monoclinic Mg2GeSiO6 (Cc, monoclinic), +1.2% strain applied along the [010] axis by r2SCAN → electron effective mass 0.46 m0
SrPbSn2O6 (I-42m), +2% uniaxial strain along [001], other dimensions held by MACE-MPA-0 (machine-learned potential) → energy relative to the unstrained structure 4.085 meV atom⁻¹, uniaxial stress (tension positive) 4.576 GPa
chalcopyrite AgInS2 (I-42d, tetragonal), (110) in-plane biaxial strain of -3%, no out-of-plane cell relaxation by HSE06@PBE → theoretical E_g^dir 1.496 eV [lab value: unstrained AgInS2 (tetragonal chalcopyrite, I-42d): band gap 1.87 eV]
tetragonal AuCu2AsSe4 (P-42m, tetragonal) by PET-MAD-S 1.6 (machine-learned potential) → C44 16.96 GPa
tetragonal Ag4AuNiSn2 (P-4m2, tetragonal) by PET-OMat-S (machine-learned potential) → cell volume per atom 18.4 Å^3/atom
CuSnO2 (P4mm) by PBE+D3(BJ) → theoretical density 5.909 g/cc, average nearest-neighbor distance 2.035 Å, mean Cu-site bond distance (CN = 4) 1.960 Å
rhombohedral CdCl2 (R-3m, rhombohedral), under biaxial strain of -1% in the (0001) plane by PBE+D3 → theoretical E_g^dir 3.621 eV [lab value: unstrained CdCl2 (R-3m): band gap 6.4 eV (single crystal, near-normal-incidence reflectance)]
trigonal MgCdZn2S4 (P3m1, trigonal), under biaxial strain of -2% in the (0001) plane by r2SCAN → unit cell dimension a 3.857 Å, lattice parameter c 13.15 Å, theoretical density 3.878 g/cc, average nearest-neighbor distance 2.360 Å, shortest Zn–neighbor distance in the first coordination shell 2.318 Å, longest Zn–X distance (X = first-shell neighbor) 2.358 Å
orthorhombic SrSc2TiO6 (Pmc21, orthorhombic) by r2SCAN (remark: doubtful: it includes the strain energy of another functional's geometry) → heat of formation -3.42 eV atom⁻¹
SnSi5 (Amm2) by PET-MAD-S 1.6 (machine-learned potential) → Hill shear modulus 47.38 GPa, Young's modulus (Voigt–Reuss–Hill average) 117.9 GPa
Ni by PBEsol → DOS within ~0.2 eV of E_F 1.648 states/eV per atom, Fermi-surface average of v_F 2.845 10⁵ m/s, spin polarization near the Fermi level -79.27 %, Hill shear modulus 105.9 GPa, Young's modulus (Voigt–Reuss–Hill average) 275.1 GPa, C44 147.9 GPa [lab value: shear modulus 78 GPa (fcc), Young's modulus 214 GPa (cold drawn), C44 122 GPa (fcc, single crystal)]
BiVSe4 (Cm), at 0.5 GPa by PBE+D3(BJ) → unit cell dimension a 11.74 Å, b 3.539 Å, lattice parameter c 6.731 Å, theoretical density 6.985 g/cc, average nearest-neighbor distance 2.549 Å, shortest Bi–neighbor distance in the first coordination shell 2.878 Å
orthorhombic FeCoB2 (Pmn21, orthorhombic), under biaxial strain of -1% in the (010) plane by PBE → cell volume per atom 7.8 Å^3/atom
cubic Co7Ru (Im-3m, cubic) by SevenNet-l3i5 (machine-learned potential) (remark: without LO-TO splitting) → ω_max(Γ) 283 cm-1
monoclinic As2Se3 (C2/m, monoclinic) by r2SCAN+D4 → bulk elastic modulus 27 GPa [lab value: As2Se3 (amorphous): bulk modulus 14 GPa (adiabatic)]
cubic Y2Mn2O7 (Fd-3m, cubic) by LDA+U → electron effective mass 0.84 m0
monoclinic Au3Fe (C2/m, monoclinic) by MACE-MPA-0 (machine-learned potential) (remark: without LO-TO splitting) → ω_max(Γ) 172 cm-1
hexagonal MnMoCN (P-6m2, hexagonal) by PBEsol → unit cell dimension a 2.831 Å, lattice parameter c 10.53 Å, theoretical density 8.041 g/cc, average nearest-neighbor distance 2.068 Å, shortest N–neighbor distance in the first coordination shell 2.094 Å, longest N–X distance (X = first-shell neighbor) 2.109 Å
rhombohedral SrCaO2 (R-3m, rhombohedral), at a pressure of 4 GPa by PBEsol → cell volume per atom 14.7 Å^3/atom
B1 AgCl, initial space group P21/m by PBE → ΔE relative to the B1 phase -0.01 meV atom⁻¹
monoclinic In2Ga3AlN6 (Cm, monoclinic), under biaxial strain of -1.2% in the (100) plane by GFN1-xTB (tight binding) → energy relative to the unstrained structure 1.864 meV atom⁻¹, avg. in-plane stress (+ = tension) -1.778 GPa
orthorhombic HfSnO4 (Cmmm, orthorhombic) by HSE06 → theoretical E_g^dir 4.049 eV
tetragonal CaCrO4 (I41/amd, tetragonal), under biaxial strain of +0.75% in the (001) plane by PBE → unit cell dimension a 7.392 Å, lattice parameter c 6.291 Å, theoretical density 3.015 g/cc, average nearest-neighbor distance 1.789 Å, shortest Cr–neighbor distance in the first coordination shell 1.658 Å, longest Cr–X distance (X = first-shell neighbor) 1.658 Å [lab value: unstrained CaCrO4 (I41/amd): density 3.12 g/cm³; unstrained CaCrO4 (chromatite, I41/amd): a = 7.242, c = 6.29 Å]
CuAu-ordered InGaSb2 (P-4m2) by PBEsol → bulk elastic modulus 47 GPa